Calculated properties

* chalcopyrite ZnGeAs2 (I-42d), uniaxial strain ε = -2% along [100]: SevenNet-0 (machine-learned potential) average volume per atom 23.5 Å³ per atom; vs experiment: unstrained ZnGeAs2 (I-42d): volume 22.40 Å³/atom (diffraction)
* Ni5SiP (P4/mmm): PBEsol average volume per atom 10.8 Å³ per atom
* BaNiZn (P-6m2): r2SCAN+rVV10 average volume per atom 24.2 Å³ per atom
* MgZn2Te3 (C2221), on the lattice of CdZn2Te3: r²SCAN average nearest-neighbor distance ⟨d_NN⟩ 2.688 Å, ⟨d⟩ from the Mg site to its 4 NNs 2.792 Å